Simulation summary

Q: What does r2SCAN+rVV10 give for TlSbH2Cl8 in #2?
A: The formation energy per atom is -0.9 eV per atom.

Task: estimate the r2SCAN+rVV10 result for GeIrS3 in #11.
Answer: cell volume per atom 19 Å³ per atom

Q: What does r²SCAN give for Y4GaSbS9 in Aea2?
A: The cell volume per atom is 22 Å³ per atom.
In the lab, it shows a volume of 21.67 Å³/atom (293 K, diffraction).

Task: estimate the r²SCAN result for V2Co2Rh in P4/mbm.
Answer: electric field gradient V_zz at V -0.98 ×10²¹ V/m², EFG asymmetry parameter η at the V site 0.79, V quadrupolar coupling magnitude 1.23 MHz, highest V NQR frequency 0.246 MHz, electric field gradient V_zz at Co 4.77 ×10²¹ V/m² and EFG asymmetry parameter η at the Co site 0.73

Task: estimate the r²SCAN result for Hf2NbB6 in P6/mmm.
Answer: unscreened Drude plasma frequency ħω_p 6.68 eV, energy of the lowest plasmon mode 22.30 eV, total solar absorptance of an opaque surface 39 %, VLT (10 nm film) 30 %, width of the energy range where the principal components of Re ε differ in sign 0.00 eV and mean interband ε″ (800–2500 nm) 22

Q: What does r²SCAN give for RaSrY4O8 in Pmc21?
A: The cell volume per atom is 15 Å³ per atom.

Q: What does r²SCAN give for Na2CaLuF8 in I-4m2?
A: The computed band gap E_g of the nonmetallic spin channel is 8.14 eV.

Task: estimate the r²SCAN result for Sm3Ru2Ge4 in #12.
Answer: formation energy per atom -0.8 eV per atom

Task: estimate the r²SCAN result for MoRu5 in Cm.
Answer: formation energy per atom 0.0 eV per atom

Task: estimate the HSE result for TlGe2VBr8 in P-3.
Answer: computed band gap 2.2 eV

Q: What does r²SCAN give for SrAg2Sn2 in P4/nmm?
A: The formation energy per atom is -0.4 eV per atom.

Task: estimate the r²SCAN result for Ni5GaAl2 in #65.
Answer: stiffness coefficient c44 103 GPa, stiffness coefficient c55 115 GPa and stiffness coefficient c66 130 GPa

Task: estimate the r²SCAN result for BaAgGa2Sn in #44.
Answer: interband part of Im ε(ω) at a photon energy of 3 eV 15 and interband part of Im ε(ω) at a photon energy of 5 eV 5.1

Task: estimate the r²SCAN result for CaPd8Zn4 in #139.
Answer: real part of the dielectric function at 633 nm -5.4 and imaginary permittivity ε″ at 633 nm 18

Task: estimate the r²SCAN result for NbMo8 in #139.
Answer: electric field gradient V_zz at Nb -0.93 ×10²¹ V/m², EFG asymmetry parameter η at the Nb site 0.00, Nb quadrupolar coupling magnitude 7.21 MHz and highest Nb NQR frequency 1.20 MHz

Task: estimate the r²SCAN result for La2Cu2In in #65.
Answer: real part of the dielectric function at 633 nm -2.6 and imaginary permittivity ε″ at 633 nm 15

Task: estimate the r²SCAN result for Ti2WSi2 in P4/mbm.
Answer: formation energy per atom -0.7 eV per atom

Q: What does r²SCAN give for β-FeB in #62?
A: The reflectance at 450 nm is 49 %, the reflectance at 550 nm is 54 %, the reflectance at 633 nm is 57 % and the reflectance at 650 nm is 56 %.

Q: What does r²SCAN give for Sc2AsSe in #194?
A: The mean atoms-in-molecules (AIM) charge on Sc is 1.63 e, the mean atoms-in-molecules (AIM) charge on As is -1.85 e and the mean atoms-in-molecules (AIM) charge on Se is -1.42 e.

Q: What does r²SCAN give for ScAg2Zn6 in Immm?
A: The width of the energy range where the principal components of Re ε differ in sign is 0.00 eV and the mean interband ε″ (800–2500 nm) is 52.

Q: What does r²SCAN give for Hf3Pt2AuZn3 in #189?
A: The Zn 3d orbital occupancy per atom is 9.9 and the occupied Zn 3d band centre relative to E_F is -7.44 eV.

Task: estimate the r2SCAN+U result for Fe2RhO6 in P42/mnm.
Answer: formation energy per atom -1.2 eV per atom

Q: What does r²SCAN give for the 193Ir Mössbauer spectrum of ScIrGa5 in P4/mmm?
A: The Ir IS vs. Ir metal is -0.03 mm/s.

Task: estimate the r²SCAN result for CuInTiS4 in Imma.
Answer: cell volume per atom 19 Å³ per atom